Computed values

TaNbN2 (Pm) | PET-OMAD-S (machine-learned potential) | volume 11 Å³ per atom
ordered Hf0.25Ti0.75O2 (Cm, monoclinic), ε_biax = -1.5% in the (001) plane | GFN1-xTB (tight binding) | volume 11 Å³ per atom
Al2InN3 (Cmc21, orthorhombic), under uniaxial strain of +1.5% in the [001] direction | r2SCAN | lattice constant a 3.220 Å | lattice constant b 17.12 Å | lattice constant c 5.230 Å | density 4.857 g/cm³ | mean distance to the nearest neighbour 1.930 Å | shortest distance from In to its first shell of neighbours 2.117 Å
ordered W0.5Mo0.5S0.25Se1.75 (Cm, monoclinic), ε_biax = +1.5% in the (100) plane | PBE+D3(BJ) | calculated band gap 0.7 eV
Au2BaO4 (I41/a, tetragonal) | MACE-MPA-0 (machine-learned potential) | volume 16 Å³ per atom [lab value: volume = 15.14 Å³/atom (diffraction)]
antifluorite Li2Se (Fm-3m), +1.5% biaxial strain in the (110) plane, other dimensions held | PBE | energy relative to the unstrained cell 1.843 meV/atom | mean in-plane stress, positive in tension 1.195 GPa
ordered Sn0.5Si0.5C (P63mc, hexagonal) | LDA | calculated band gap 1.6 eV
CPb3 (P-4m2) | PBE | volume 28 Å³ per atom
Li2NbAsO6 (R-3) | PBE | volume 10 Å³ per atom
Al3As2P (Imm2, orthorhombic), under uniaxial strain of -1.5% in the [010] direction | PET-OMat-S (machine-learned potential) | volume 22 Å³ per atom
ordered MgS0.5Se0.5 (R-3m, rhombohedral), +2.4% biaxial strain parallel to (11-20), zero out-of-plane strain | PBEsol+D3(BJ) (remark: doubtful) | mean electron effective mass 0.31 electron masses
Ge5Na (P-421m, tetragonal), under uniaxial strain of -1% in the [110] direction | PBEsol (remark: doubtful) | energy relative to the unstrained cell 0.918 meV/atom
MnPtTe2 (Imm2, orthorhombic), ε_biax = +3.6% in the (001) plane | PBEsol | lattice constant a 4.258 Å | lattice constant b 11.36 Å | lattice constant c 7.201 Å | density 9.636 g/cm³ | mean distance to the nearest neighbour 2.771 Å | shortest distance from Mn to its first shell of neighbours 2.766 Å
rocksalt caesium bromide, ε_biax = -4.5% in the (001) plane | PBE (remark: without LO-TO splitting) | highest zone-center phonon frequency 91 cm⁻¹ [lab value: unstrained CsBr (Pm-3m): highest zone-centre phonon = 76.39 cm⁻¹ (measured phonon dispersion)]
Sb2Te3 (diantimony tritelluride), freestanding sheet, in-plane strain: -3%, biaxial | CHGNet 0.3.0 (machine-learned potential) | energy relative to the unstrained cell 4.332 meV/atom | mean in-plane stress, positive in tension -0.828 N/m
GeNiPt (P63/mmc, hexagonal) | rev-vdW-DF2 (remark: doubtful: it includes the strain energy of another functional's geometry) | formation energy -0.2 eV per atom
Hg3IO4P (P213, cubic) | SevenNet-0+D3(BJ) (machine-learned potential) (remark: without LO-TO splitting) | highest zone-center phonon frequency 881 cm⁻¹
GaO3Sc (P63/mmc, hexagonal) | PBE | density 4.746 g/cm³ | mean distance to the nearest neighbour 1.992 Å | lattice constant a 3.324 Å | lattice constant c 11.89 Å | shortest distance from Ga to another atom 1.919 Å
AuCo2Sn (P-6m2, hexagonal), without spin polarization | PBE (remark: doubtful) | density of states within about 0.4 eV of the Fermi level 1.529 states/eV per atom
Si6Sn5 (C2/c, monoclinic), at a pressure of 4 GPa | PBE | volume 21 Å³ per atom
As2In3Sb (P3m1, trigonal) | SevenNet-l3i5 (machine-learned potential) | bulk modulus 43 GPa
ZrPt2Se6 (P-3m1) | PBE (remark: doubtful: it includes the strain energy of another functional's geometry) | formation energy -0.7 eV per atom
Sn3As2 (Pn-3m), at 0.5 GPa | WC (remark: doubtful: the k-mesh, or the interpolation on it, may be too coarse) | density of states within about 0.2 eV of the Fermi level 0.273 states/eV per atom
GdSi4Y (I-4m2, tetragonal), shear strain of +3.38% between the [001] and [100] directions | PBEsol | net magnetic moment 1.1 μB per atom
wurtzite gallium mononitride (P63mc, hexagonal) | GFN1-xTB (tight binding) | shear modulus (Hill average) 52.91 GPa | Young's modulus (Hill average) 134.4 GPa | elastic constant C11 175.4 GPa | elastic constant C12 64.31 GPa | elastic constant C13 49.34 GPa | elastic constant C33 201.1 GPa [lab value: shear modulus = 121 GPa (hexagonal, Voigt average of measured single-crystal stiffnesses), Young's modulus = 323 GPa (single crystal, 298 K), C11 = 390 GPa (298 K), C12 = 145 GPa (wurtzite), C13 = 106 GPa (wurtzite), C33 = 398 GPa (single crystal, 300 K)]
AgBrClLi (P3m1, trigonal), ε_biax = +3% in the (10-10) plane | PBE+D4 | energy relative to the unstrained cell 2.940 meV/atom | mean in-plane stress, positive in tension 0.711 GPa
ordered Hf0.8Ti0.2C (Immm, orthorhombic) | PBEsol | density of states within about 0.2 eV of the Fermi level 0.143 states/eV per atom
ordered ZnGa1.5Al0.5O4 (R-3m, rhombohedral), ε_biax = -0.75% in the (0001) plane | PBEsol | volume 10 Å³ per atom
nickeline (NiAs) (P63/mmc), -2.4% biaxial strain in the (0001) plane | RPBE+SOC | density of states within about 0.2 eV of the Fermi level 0.529 states/eV per atom
P2PbSi (R3m, rhombohedral), ε_biax = +1.6% in the (0001) plane | PBE+D3(BJ) | energy relative to the unstrained cell 4.944 meV/atom | mean in-plane stress, positive in tension 1.886 GPa
Ge4HfN8Si (R3m, rhombohedral), ε_biax = +1.6% in the (10-10) plane | r2SCAN | volume 10 Å³ per atom
Cd3SSeTe (P3m1, trigonal), ε_biax = -1% in the (11-20) plane | PET-OMAD-S (machine-learned potential) | energy relative to the unstrained cell 1.314 meV/atom | mean in-plane stress, positive in tension -0.741 GPa